Relaxed structures from a DFT study of K on B's site in BN (F-43m)

They can include metastable forms and reference structures, such as a clean host or a free molecule. Learned potentials proposed many of the starting structures, and made any amorphous part.

A periodic cell (B63KN64, charge -2), relaxed in r2SCAN with forces of up to 0.35 eV/Å left:
128
Lattice="-7.2194 0 7.2194 0 7.2194 7.2194 -7.2194 7.2194 0" pbc="T T T"
K -7.217 7.219 0.025
N -2.705 2.704 2.702
N -4.516 4.514 2.701
N -6.326 6.324 2.701
N -8.114 8.113 2.7
B -3.61 3.609 3.608
B -5.423 5.421 3.603
B -7.22 7.219 3.597
B -9.017 9.015 3.603
N -4.514 2.705 4.512
N -6.316 4.513 4.511
N -2.705 4.512 4.511
N -8.123 6.315 4.511
N -4.515 6.315 4.51
N -9.926 8.122 4.511
N -6.317 8.123 4.512
N -8.124 9.924 4.511
B -5.421 3.605 5.421
B -7.221 5.412 5.412
B -3.605 5.421 5.42
B -9.026 7.217 5.412
B -5.413 7.22 5.412
B -10.834 9.017 5.42
B -7.219 9.026 5.413
B -9.017 10.833 5.421
N -6.322 2.704 6.321
N -8.123 4.513 6.314
N -4.513 4.513 6.313
N -9.926 6.316 6.313
N -6.317 6.316 6.316
N -2.706 6.321 6.322
N -11.734 8.115 6.32
N -8.122 8.12 6.316
N -4.515 8.121 6.314
N -9.926 9.924 6.313
N -6.316 9.925 6.314
N -8.117 11.733 6.322
B -7.218 3.596 7.218
B -9.027 5.412 7.217
B -5.413 5.41 7.221
B -10.842 7.219 7.219
B -7.22 7.218 7.219
B -3.598 7.217 7.219
B -9.027 9.026 7.221
B -5.414 9.025 7.218
B -10.83 10.828 7.228
B -7.221 10.84 7.219
B -12.601 9.056 7.279
B -9.058 12.6 7.281
N -8.113 2.703 8.113
N -9.925 4.512 8.121
N -6.316 4.512 8.121
N -11.735 6.324 8.113
N -8.122 6.316 8.119
N -4.514 6.314 8.12
N -9.926 8.122 8.12
N -6.318 8.12 8.12
N -2.704 8.113 8.112
N -8.123 9.924 8.121
N -4.514 9.925 8.121
N -11.684 9.973 8.12
N -9.975 11.683 8.12
N -6.326 11.734 8.112
N -13.272 8.385 8.377
N -8.388 13.269 8.38
B -9.016 3.603 9.016
B -10.835 5.421 9.016
B -7.218 5.412 9.026
B -9.027 7.221 9.026
B -5.413 7.216 9.027
B -10.822 9.032 9.033
B -7.222 9.025 9.026
B -3.604 9.016 9.016
B -12.624 10.835 9.034
B -9.035 10.82 9.034
B -5.423 10.834 9.015
B -10.838 12.623 9.034
B -12.601 7.284 9.056
B -14.373 9.057 9.056
B -7.285 12.597 9.057
B -9.059 14.372 9.056
N -8.124 4.512 9.923
N -9.926 6.314 9.922
N -6.316 6.314 9.924
N -8.123 8.121 9.923
N -4.513 8.123 9.922
N -9.929 9.927 9.928
N -6.316 9.925 9.923
N -11.732 11.73 9.927
N -11.684 8.12 9.973
N -13.538 9.973 9.973
N -8.123 11.682 9.974
N -9.974 13.535 9.972
B -9.018 5.421 10.833
B -10.829 7.226 10.83
B -7.219 7.219 10.84
B -12.625 9.032 10.837
B -9.033 9.032 10.823
B -5.422 9.017 10.832
B -14.432 10.829 10.83
B -10.831 10.828 10.831
B -7.228 10.827 10.831
B -12.625 12.624 10.825
B -9.034 12.624 10.838
B -10.83 14.43 10.829
N -8.117 6.323 11.729
N -9.971 8.12 11.685
N -6.322 8.116 11.73
N -11.732 9.926 11.731
N -8.122 9.97 11.686
N -13.539 11.687 11.685
N -9.928 11.73 11.731
N -11.686 13.537 11.685
B -9.054 7.279 12.603
B -10.836 9.03 12.626
B -7.281 9.051 12.603
B -12.627 10.823 12.625
B -9.033 10.834 12.626
B -14.379 12.605 12.603
B -10.824 12.625 12.626
B -12.606 14.377 12.604
N -8.372 8.37 13.278
N -13.29 13.288 13.281
N -9.971 9.969 13.536
N -11.688 11.686 13.536
B -9.053 9.053 14.373
B -10.829 10.828 14.431
B -12.605 12.604 14.373

A periodic cell (B63KN64), relaxed in r2SCAN with forces of up to 0.27 eV/Å left:
128
Lattice="-7.2194 0 7.2194 0 7.2194 7.2194 -7.2194 7.2194 0" pbc="T T T"
K -7.219 7.221 0.5
N -2.705 2.702 2.691
N -4.516 4.515 2.69
N -6.33 6.329 2.68
N -8.109 8.108 2.68
B -1.806 1.805 3.598
B -3.61 3.61 3.596
B -5.414 5.413 3.598
B -7.22 7.218 3.605
N -4.511 2.708 4.496
N -6.317 4.515 4.498
N -2.709 4.51 4.496
N -8.124 6.314 4.504
N -4.518 6.316 4.498
N -9.923 8.122 4.497
N -6.317 8.122 4.503
N -8.122 9.921 4.498
B -3.606 1.804 5.397
B -5.415 3.612 5.397
B -1.805 3.604 5.396
B -7.218 5.413 5.409
B -3.615 5.414 5.396
B -9.025 7.221 5.409
B -5.414 7.218 5.41
B -7.221 9.024 5.41
N -6.306 2.716 6.303
N -8.118 4.513 6.31
N -4.513 4.512 6.301
N -9.926 6.321 6.31
N -6.317 6.316 6.308
N -2.72 6.305 6.303
N -11.722 8.132 6.303
N -8.123 8.121 6.309
N -4.513 8.117 6.31
N -9.926 9.925 6.3
N -6.321 9.926 6.31
N -8.133 11.72 6.303
B -5.338 1.88 7.178
B -7.209 3.611 7.208
B -3.61 3.609 7.195
B -1.882 5.337 7.177
B -9.023 5.415 7.214
B -5.415 5.413 7.212
B -10.827 7.229 7.208
B -7.22 7.218 7.215
B -3.614 7.208 7.209
B -9.025 9.024 7.212
B -5.417 9.021 7.214
B -7.231 10.825 7.208
N -8.101 2.706 8.111
N -9.924 4.513 8.114
N -6.312 4.514 8.117
N -11.732 6.336 8.111
N -8.121 6.317 8.114
N -4.516 6.309 8.117
N -9.923 8.127 8.116
N -6.319 8.12 8.115
N -2.708 8.101 8.111
N -8.129 9.923 8.117
N -4.515 9.923 8.113
N -11.682 9.976 8.131
N -9.977 11.681 8.13
N -6.338 11.731 8.11
N -13.223 8.434 8.299
N -8.438 13.221 8.301
B -9.021 3.611 9.015
B -5.402 3.64 9.034
B -10.826 5.417 9.014
B -7.218 5.418 9.021
B -3.642 5.399 9.034
B -9.021 7.22 9.022
B -5.419 7.216 9.022
B -10.799 9.036 9.033
B -7.222 9.019 9.022
B -3.614 9.02 9.014
B -9.04 10.797 9.034
B -5.419 10.825 9.014
B -7.175 1.911 9.073
B -1.913 7.175 9.072
B -12.527 7.263 9.073
B -7.264 12.526 9.072
N -8.121 4.513 9.917
N -9.925 6.316 9.918
N -6.317 6.315 9.921
N -8.123 8.121 9.921
N -4.514 8.12 9.917
N -9.925 9.921 9.934
N -6.318 9.924 9.917
N -11.735 11.733 9.934
N -11.683 8.136 9.968
N -13.521 9.974 9.967
N -8.138 11.683 9.966
N -9.975 13.519 9.966
B -7.218 3.628 10.84
B -9.018 5.419 10.824
B -5.417 5.416 10.833
B -10.811 7.22 10.839
B -7.22 7.219 10.831
B -3.628 7.217 10.838
B -9.023 9.021 10.834
B -5.421 9.017 10.824
B -10.828 10.829 10.838
B -7.222 10.811 10.839
B -12.62 9.038 10.854
B -9.04 12.618 10.853
N -8.122 6.317 11.717
N -9.947 8.117 11.708
N -6.318 8.12 11.718
N -11.728 9.929 11.736
N -8.119 9.947 11.708
N -13.541 11.711 11.709
N -9.929 11.728 11.738
N -11.71 13.538 11.707
B -9.017 7.249 12.617
B -10.827 9.024 12.631
B -7.252 9.015 12.616
B -12.634 10.831 12.63
B -9.025 10.825 12.632
B -14.408 12.642 12.618
B -10.832 12.633 12.632
B -12.641 14.406 12.615
N -8.253 8.249 13.375
N -13.406 13.407 13.375
N -9.949 9.947 13.536
N -11.711 11.709 13.535
B -9.029 9.026 14.375
B -10.829 10.829 14.429
B -12.631 12.63 14.375

A periodic cell (B63KN64, atomic moments summing to 1.7 μB), relaxed in r2SCAN with forces of up to 0.16 eV/Å left:
128
Lattice="-7.2194 0 7.2194 0 7.2194 7.2194 -7.2194 7.2194 0" pbc="T T T"
K -0.082 0.075 0.154
B -1.806 3.605 1.798
N -2.707 2.699 2.696
N -4.516 4.509 2.696
N -6.327 6.321 2.69
N -8.113 8.106 2.691
B -1.806 1.8 3.604
B -3.612 3.605 3.602
B -0.001 3.611 3.611
B -5.416 5.409 3.602
B -7.22 7.213 3.606
B -3.609 7.212 3.608
B -5.407 9.03 3.628
N -4.514 2.702 4.503
N -6.317 4.508 4.504
N -2.709 4.507 4.503
N -8.125 6.312 4.508
N -4.515 6.31 4.504
N -9.927 8.119 4.503
N -6.319 8.118 4.507
N -8.125 9.921 4.503
B -3.611 1.799 5.409
B -5.415 3.605 5.407
B -1.805 3.605 5.409
B -7.219 5.41 5.41
B -3.613 5.408 5.407
B -9.028 7.217 5.411
B -5.417 7.213 5.41
B -7.224 9.021 5.411
B -3.629 9.027 5.403
B -5.417 10.824 5.408
N -6.32 2.699 6.314
N -8.123 4.509 6.31
N -4.514 4.507 6.307
N -9.928 6.314 6.311
N -6.319 6.313 6.311
N -2.708 6.313 6.314
N -11.734 8.118 6.314
N -8.125 8.118 6.311
N -4.517 8.117 6.31
N -9.929 9.923 6.306
N -6.321 9.922 6.31
N -8.124 11.727 6.315
B -7.217 3.606 7.212
B -3.612 3.604 7.212
B -9.028 5.411 7.215
B -5.417 5.409 7.213
B -10.834 7.218 7.214
B -7.223 7.215 7.215
B -3.615 7.21 7.212
B -9.028 9.021 7.214
B -5.42 9.021 7.215
B -12.575 9.07 7.234
B -7.225 10.827 7.214
B -3.616 10.829 7.214
B -9.077 12.569 7.233
N -8.111 2.695 8.106
N -9.928 4.507 8.116
N -6.317 4.51 8.116
N -11.737 6.322 8.111
N -8.124 6.313 8.115
N -4.517 6.31 8.117
N -9.927 8.119 8.117
N -6.32 8.117 8.114
N -2.704 8.104 8.106
N -8.127 9.92 8.117
N -4.514 9.921 8.115
N -11.69 9.967 8.125
N -9.974 11.684 8.124
N -6.329 11.731 8.111
N -13.239 8.396 8.378
N -8.407 13.234 8.379
B -5.407 3.627 9.031
B -10.832 5.412 9.016
B -7.223 5.411 9.021
B -3.634 5.399 9.031
B -9.027 7.215 9.02
B -5.419 7.216 9.021
B -10.811 9.03 9.03
B -7.221 9.02 9.02
B -3.613 9.018 9.017
B -9.037 10.805 9.029
B -5.419 10.825 9.015
B -12.571 7.245 9.066
B -14.398 9.08 9.072
B -7.252 12.566 9.067
B -9.087 14.393 9.072
N -8.126 4.506 9.918
N -9.929 6.31 9.919
N -6.319 6.312 9.919
N -8.126 8.119 9.919
N -4.513 8.118 9.918
N -9.93 9.924 9.926
N -6.317 9.923 9.919
N -11.737 11.73 9.928
N -11.69 8.126 9.966
N -13.531 9.964 9.963
N -8.133 11.684 9.965
N -9.972 13.524 9.963
B -9.024 5.41 10.822
B -5.416 5.409 10.826
B -7.222 7.215 10.826
B -3.619 7.214 10.831
B -9.033 9.026 10.812
B -5.417 9.017 10.822
B -10.834 10.828 10.831
B -7.22 10.821 10.827
B -9.037 12.62 10.847
N -8.123 6.316 11.721
N -9.968 8.122 11.69
N -6.322 8.116 11.722
N -11.736 9.927 11.731
N -8.129 9.96 11.691
N -13.543 11.695 11.695
N -9.933 11.729 11.731
N -11.702 13.535 11.694
B -9.063 7.235 12.578
B -7.243 9.054 12.579
B -9.034 10.84 12.623
B -14.401 12.613 12.605
B -10.831 12.629 12.628
B -12.619 14.393 12.606
N -8.364 8.353 13.26
N -13.356 13.351 13.331
N -9.964 9.956 13.524
N -11.704 11.697 13.533
B -9.069 9.061 14.392
B -12.62 12.614 14.384

A periodic cell (B63KN64, charge +2, atomic moments summing to 1.7 μB), relaxed in r2SCAN with forces of up to 0.34 eV/Å left:
128
Lattice="-7.2194 0 7.2194 0 7.2194 7.2194 -7.2194 7.2194 0" pbc="T T T"
B -3.61 3.609 0.012
K -7.221 7.218 0.248
B -1.807 3.613 1.806
N -2.705 2.703 2.697
N -4.516 4.515 2.696
N -6.335 6.334 2.669
N -8.105 8.103 2.669
B -3.619 0.01 3.617
B -5.41 1.809 3.6
B -1.805 1.804 3.598
B -7.208 3.6 3.618
B -3.611 3.609 3.601
B -0.012 3.618 3.617
B -9.037 5.402 3.635
B -5.415 5.413 3.597
B -1.811 5.408 3.6
B -7.22 7.218 3.605
B -3.601 7.207 3.618
B -5.403 9.035 3.635
N -4.511 2.708 4.502
N -6.317 4.516 4.5
N -2.709 4.509 4.501
N -8.123 6.315 4.503
N -4.518 6.315 4.499
N -9.922 8.121 4.499
N -6.317 8.121 4.502
N -8.123 9.921 4.499
B -5.376 0.011 5.373
B -7.207 1.843 5.373
B -3.599 1.81 5.397
B -9.028 3.624 5.415
B -5.408 3.621 5.397
B -1.812 3.597 5.397
B -10.815 5.41 5.415
B -7.217 5.419 5.412
B -3.622 5.407 5.396
B -0.013 5.375 5.373
B -9.02 7.221 5.412
B -5.42 7.217 5.412
B -1.844 7.206 5.373
B -7.222 9.018 5.411
B -3.625 9.027 5.415
B -5.412 10.813 5.414
N -6.308 2.714 6.312
N -8.12 4.513 6.312
N -4.512 4.512 6.305
N -9.926 6.318 6.311
N -6.317 6.316 6.311
N -2.716 6.306 6.312
N -11.725 8.13 6.312
N -8.123 8.121 6.311
N -4.514 8.119 6.312
N -9.927 9.925 6.305
N -6.32 9.924 6.311
N -8.131 11.723 6.313
B -5.339 1.88 7.203
B -7.212 3.623 7.213
B -3.61 3.609 7.189
B -1.881 5.338 7.202
B -9.021 5.418 7.218
B -5.417 5.416 7.215
B -10.816 7.226 7.214
B -7.22 7.218 7.217
B -3.624 7.211 7.213
B -9.023 9.021 7.214
B -5.42 9.019 7.218
B -7.227 10.814 7.214
N -8.104 2.704 8.111
N -9.925 4.513 8.119
N -6.312 4.513 8.12
N -11.736 6.334 8.111
N -8.122 6.316 8.119
N -4.514 6.311 8.12
N -9.926 8.126 8.12
N -6.318 8.12 8.119
N -2.705 8.103 8.111
N -8.127 9.924 8.12
N -4.515 9.924 8.119
N -11.678 9.98 8.142
N -9.981 11.677 8.142
N -6.336 11.734 8.111
N -13.224 8.435 8.328
N -8.436 13.221 8.329
B -5.404 3.64 9.037
B -10.825 5.412 9.024
B -7.22 5.418 9.021
B -3.641 5.402 9.038
B -9.021 7.219 9.021
B -5.419 7.218 9.021
B -10.799 9.034 9.037
B -7.22 9.019 9.02
B -3.615 9.025 9.025
B -9.036 10.797 9.037
B -5.414 10.823 9.025
B -12.552 7.259 9.069
B -14.399 9.105 9.069
B -7.26 12.55 9.07
B -9.106 14.398 9.069
N -8.122 4.512 9.923
N -9.926 6.317 9.922
N -6.317 6.315 9.927
N -8.123 8.121 9.927
N -4.513 8.12 9.922
N -9.924 9.922 9.938
N -6.318 9.924 9.922
N -11.735 11.734 9.938
N -11.685 8.138 9.97
N -13.52 9.973 9.969
N -8.139 11.683 9.97
N -9.974 13.518 9.969
B -5.414 5.413 10.82
B -7.22 7.218 10.819
B -9.026 9.024 10.819
B -10.829 10.828 10.838
N -8.121 6.318 11.729
N -9.946 8.127 11.713
N -6.319 8.119 11.73
N -11.73 9.928 11.738
N -8.128 9.945 11.713
N -13.531 11.711 11.713
N -9.929 11.728 11.739
N -11.713 13.529 11.713
N -8.338 8.337 13.302
N -13.321 13.319 13.303
N -9.952 9.95 13.532
N -11.707 11.705 13.532
B -9.069 9.068 14.435
B -12.59 12.588 14.435

A periodic cell (B63KN64, charge -1, atomic moments summing to 0.9 μB), relaxed in r2SCAN with forces of up to 0.18 eV/Å left:
128
Lattice="-7.2194 0 7.2194 0 7.2194 7.2194 -7.2194 7.2194 0" pbc="T T T"
K -7.219 7.218 0.286
N -2.704 2.703 2.694
N -4.516 4.515 2.693
N -6.329 6.328 2.685
N -8.11 8.109 2.685
B -1.802 1.8 3.598
B -3.611 3.609 3.6
B -5.419 5.417 3.598
B -7.22 7.218 3.598
N -4.512 2.707 4.501
N -6.316 4.513 4.503
N -2.708 4.51 4.501
N -8.123 6.316 4.508
N -4.516 6.314 4.503
N -9.925 8.123 4.503
N -6.317 8.121 4.508
N -8.124 9.923 4.503
B -3.611 1.801 5.408
B -5.417 3.608 5.408
B -1.803 3.61 5.408
B -7.219 5.412 5.41
B -3.61 5.416 5.408
B -9.027 7.22 5.41
B -5.413 7.218 5.41
B -7.221 9.025 5.41
N -6.313 2.71 6.314
N -8.119 4.513 6.312
N -4.513 4.512 6.304
N -9.926 6.319 6.312
N -6.317 6.316 6.311
N -2.712 6.311 6.314
N -11.728 8.126 6.314
N -8.123 8.121 6.311
N -4.514 8.118 6.313
N -9.926 9.925 6.304
N -6.321 9.925 6.312
N -8.127 11.727 6.314
B -7.212 3.604 7.214
B -3.61 3.609 7.212
B -9.025 5.413 7.215
B -5.413 5.411 7.214
B -10.834 7.226 7.214
B -7.22 7.218 7.215
B -3.606 7.211 7.214
B -9.027 9.025 7.214
B -5.415 9.024 7.215
B -12.573 9.084 7.233
B -7.227 10.833 7.214
B -9.086 12.572 7.233
N -8.106 2.702 8.11
N -9.926 4.512 8.115
N -6.312 4.515 8.119
N -11.736 6.332 8.111
N -8.121 6.317 8.115
N -4.516 6.311 8.119
N -9.924 8.126 8.119
N -6.319 8.12 8.116
N -2.704 8.104 8.111
N -8.128 9.922 8.118
N -4.514 9.925 8.115
N -11.678 9.98 8.12
N -9.981 11.676 8.12
N -6.334 11.735 8.11
N -13.222 8.436 8.366
N -8.437 13.22 8.366
B -9.018 3.606 9.014
B -10.831 5.42 9.013
B -7.219 5.414 9.023
B -9.025 7.219 9.023
B -5.415 7.218 9.023
B -10.81 9.038 9.032
B -7.221 9.024 9.023
B -3.608 9.017 9.013
B -12.619 10.848 9.033
B -9.04 10.808 9.032
B -5.422 10.83 9.013
B -10.85 12.618 9.033
B -12.562 7.277 9.065
B -14.381 9.096 9.065
B -7.278 12.56 9.065
B -9.097 14.379 9.064
N -8.123 4.511 9.92
N -9.927 6.315 9.92
N -6.316 6.314 9.92
N -8.124 8.122 9.92
N -4.512 8.121 9.92
N -9.926 9.924 9.931
N -6.317 9.926 9.92
N -11.734 11.732 9.931
N -11.682 8.13 9.973
N -13.528 9.975 9.973
N -8.132 11.681 9.973
N -9.977 13.527 9.973
B -9.019 5.42 10.826
B -10.819 7.224 10.837
B -7.22 7.218 10.832
B -12.622 9.036 10.849
B -9.027 9.026 10.829
B -5.421 9.017 10.826
B -14.434 10.838 10.836
B -10.829 10.828 10.834
B -7.226 10.818 10.836
B -12.632 12.631 10.829
B -9.038 12.62 10.849
B -10.84 14.432 10.836
N -8.12 6.319 11.719
N -9.958 8.119 11.699
N -6.319 8.118 11.719
N -11.729 9.928 11.734
N -8.12 9.956 11.699
N -13.54 11.7 11.699
N -9.93 11.728 11.735
N -11.701 13.538 11.699
B -9.032 7.258 12.609
B -10.832 9.026 12.629
B -7.26 9.03 12.609
B -12.632 10.827 12.629
B -9.027 10.83 12.629
B -14.399 12.626 12.609
B -10.828 12.631 12.629
B -12.627 14.397 12.609
N -8.304 8.301 13.323
N -13.356 13.355 13.324
N -9.957 9.955 13.533
N -11.702 11.701 13.534
B -9.038 9.036 14.371
B -10.829 10.828 14.427
B -12.621 12.62 14.371

A periodic cell (B63KN64, charge +1, atomic moments summing to 0.8 μB), relaxed in r2SCAN with forces of up to 0.30 eV/Å left:
128
Lattice="-7.2194 0 7.2194 0 7.2194 7.2194 -7.2194 7.2194 0" pbc="T T T"
B -3.61 3.609 0.003
K -7.22 7.22 0.38
N -2.704 2.703 2.694
N -4.516 4.514 2.694
N -6.334 6.333 2.672
N -8.105 8.103 2.672
B -1.804 1.804 3.596
B -3.61 3.609 3.599
B -0.006 3.623 3.619
B -5.415 5.413 3.596
B -7.22 7.218 3.605
B -3.596 7.214 3.618
B -5.403 9.035 3.632
N -4.51 2.708 4.499
N -6.317 4.516 4.497
N -2.71 4.509 4.498
N -8.123 6.315 4.504
N -4.518 6.315 4.497
N -9.921 8.122 4.497
N -6.317 8.121 4.504
N -8.123 9.92 4.497
B -3.601 1.806 5.396
B -9.026 3.615 5.412
B -5.412 3.617 5.396
B -1.808 3.6 5.396
B -10.824 5.413 5.413
B -7.217 5.416 5.41
B -3.619 5.411 5.395
B -9.023 7.221 5.41
B -5.417 7.216 5.41
B -7.223 9.021 5.41
B -3.617 9.024 5.412
B -5.414 10.822 5.412
N -6.307 2.716 6.306
N -8.119 4.513 6.31
N -4.514 4.512 6.302
N -9.925 6.319 6.311
N -6.317 6.316 6.31
N -2.719 6.305 6.306
N -11.721 8.132 6.306
N -8.122 8.12 6.31
N -4.515 8.118 6.311
N -9.926 9.925 6.302
N -6.321 9.924 6.31
N -8.133 11.72 6.307
B -5.339 1.879 7.188
B -7.211 3.618 7.211
B -3.61 3.608 7.191
B -1.881 5.338 7.188
B -9.022 5.416 7.216
B -5.416 5.415 7.213
B -10.82 7.227 7.21
B -7.22 7.218 7.217
B -3.619 7.209 7.21
B -9.023 9.021 7.213
B -5.418 9.021 7.216
B -7.229 10.819 7.211
N -8.103 2.704 8.109
N -9.924 4.512 8.116
N -6.312 4.513 8.119
N -11.731 6.335 8.112
N -8.122 6.316 8.117
N -4.515 6.31 8.119
N -9.925 8.126 8.119
N -6.318 8.12 8.117
N -2.707 8.102 8.11
N -8.128 9.923 8.119
N -4.514 9.924 8.116
N -11.68 9.978 8.134
N -9.979 11.679 8.134
N -6.336 11.731 8.111
N -13.219 8.437 8.311
N -8.441 13.219 8.312
B -9.024 3.611 9.019
B -5.402 3.639 9.036
B -10.825 5.413 9.019
B -7.219 5.418 9.022
B -3.64 5.401 9.036
B -9.02 7.219 9.022
B -5.419 7.217 9.022
B -10.8 9.036 9.036
B -7.221 9.019 9.022
B -3.613 9.023 9.019
B -9.038 10.798 9.036
B -5.415 10.824 9.019
B -7.178 1.899 9.068
B -1.9 7.177 9.069
B -12.54 7.26 9.068
B -7.262 12.539 9.068
N -8.123 4.512 9.919
N -9.926 6.316 9.919
N -6.317 6.315 9.926
N -8.123 8.121 9.926
N -4.513 8.121 9.919
N -9.925 9.923 9.936
N -6.317 9.924 9.919
N -11.736 11.734 9.936
N -11.685 8.134 9.967
N -13.523 9.973 9.967
N -8.137 11.684 9.966
N -9.974 13.522 9.967
B -9.025 5.414 10.822
B -5.415 5.414 10.83
B -7.219 7.218 10.828
B -3.624 7.223 10.838
B -9.025 9.023 10.828
B -5.415 9.023 10.822
B -10.83 10.829 10.839
B -7.215 10.814 10.838
B -9.037 12.622 10.852
N -8.122 6.318 11.725
N -9.948 8.121 11.711
N -6.319 8.121 11.726
N -11.731 9.927 11.736
N -8.123 9.947 11.711
N -13.538 11.71 11.712
N -9.928 11.73 11.737
N -11.711 13.535 11.712
B -7.21 5.399 12.609
B -9.042 7.229 12.607
B -5.399 7.209 12.608
B -7.231 9.039 12.608
N -8.296 8.292 13.348
N -13.365 13.366 13.35
N -9.952 9.95 13.531
N -11.708 11.707 13.533
B -9.049 9.046 14.406
B -12.611 12.611 14.408

A periodic cell (B63KN64, charge +1, atomic moments summing to 2.6 μB), relaxed in r2SCAN with forces of up to 0.32 eV/Å left:
128
Lattice="-7.2194 0 7.2194 0 7.2194 7.2194 -7.2194 7.2194 0" pbc="T T T"
B -3.61 3.609 0.004
K -7.221 7.22 0.036
B -3.612 1.806 1.807
B -5.413 3.608 1.806
B -1.807 3.61 1.807
B -3.609 5.412 1.806
N -2.706 2.705 2.704
N -4.515 4.513 2.704
N -6.327 6.326 2.693
N -8.113 8.111 2.694
B -3.614 0.004 3.613
B -5.411 1.807 3.606
B -1.805 1.803 3.608
B -7.215 3.605 3.613
B -3.611 3.609 3.609
B -0.006 3.613 3.613
B -9.033 5.406 3.628
B -5.416 5.414 3.608
B -1.809 5.41 3.606
B -7.22 7.218 3.612
B -3.606 7.213 3.613
B -5.407 9.031 3.628
N -4.513 2.706 4.511
N -6.318 4.512 4.507
N -2.708 4.511 4.51
N -8.123 6.315 4.51
N -4.514 6.316 4.506
N -9.926 8.121 4.506
N -6.317 8.122 4.51
N -8.122 9.924 4.506
B -3.604 1.806 5.409
B -9.03 3.629 5.41
B -5.413 3.615 5.409
B -1.808 3.603 5.409
B -10.808 5.408 5.41
B -7.218 5.416 5.415
B -3.617 5.411 5.409
B -9.022 7.221 5.415
B -5.417 7.217 5.415
B -7.222 9.021 5.415
B -3.631 9.028 5.41
B -5.409 10.807 5.41
N -6.319 2.704 6.321
N -8.121 4.513 6.315
N -4.512 4.511 6.312
N -9.925 6.317 6.316
N -6.318 6.317 6.315
N -2.706 6.316 6.32
N -11.734 8.12 6.32
N -8.121 8.12 6.315
N -4.515 8.12 6.316
N -9.927 9.926 6.311
N -6.319 9.924 6.315
N -8.121 11.733 6.321
B -7.216 3.614 7.219
B -3.61 3.609 7.214
B -9.024 5.414 7.221
B -5.416 5.415 7.216
B -10.824 7.222 7.219
B -7.22 7.218 7.22
B -3.616 7.215 7.219
B -9.024 9.022 7.216
B -5.416 9.023 7.221
B -12.579 9.078 7.243
B -7.223 10.823 7.219
B -9.079 12.579 7.243
N -8.113 2.701 8.113
N -9.929 4.509 8.121
N -6.316 4.513 8.121
N -11.737 6.326 8.113
N -8.123 6.316 8.12
N -4.514 6.314 8.121
N -9.925 8.123 8.121
N -6.317 8.121 8.12
N -2.703 8.111 8.114
N -8.124 9.924 8.12
N -4.511 9.928 8.121
N -11.69 9.968 8.128
N -9.969 11.689 8.128
N -6.327 11.737 8.113
N -13.272 8.385 8.369
N -8.387 13.272 8.369
B -5.407 3.628 9.032
B -7.222 5.414 9.022
B -3.629 5.405 9.032
B -9.025 7.216 9.023
B -5.415 7.221 9.022
B -10.811 9.031 9.032
B -7.218 9.023 9.022
B -9.033 10.809 9.032
B -12.581 7.249 9.073
B -14.41 9.076 9.073
B -7.25 12.58 9.073
B -9.078 14.408 9.073
N -8.125 4.51 9.925
N -9.928 6.313 9.925
N -6.318 6.316 9.922
N -8.122 8.12 9.922
N -4.512 8.123 9.924
N -9.927 9.925 9.927
N -6.315 9.927 9.925
N -11.733 11.731 9.927
N -11.691 8.128 9.967
N -13.53 9.967 9.966
N -8.13 11.69 9.966
N -9.968 13.528 9.966
B -5.41 5.409 10.81
B -7.22 7.218 10.823
B -9.03 9.028 10.81
B -10.829 10.828 10.829
N -8.117 6.321 11.733
N -9.959 8.13 11.7
N -6.322 8.116 11.733
N -11.731 9.927 11.73
N -8.132 9.957 11.7
N -13.527 11.698 11.699
N -9.928 11.729 11.73
N -11.7 13.525 11.699
B -9.074 7.229 12.585
B -7.231 9.072 12.586
B -14.429 12.584 12.585
B -12.584 14.427 12.584
N -8.37 8.368 13.276
N -13.287 13.287 13.273
N -9.958 9.957 13.526
N -11.7 11.699 13.526
B -9.072 9.07 14.425
B -12.586 12.586 14.424
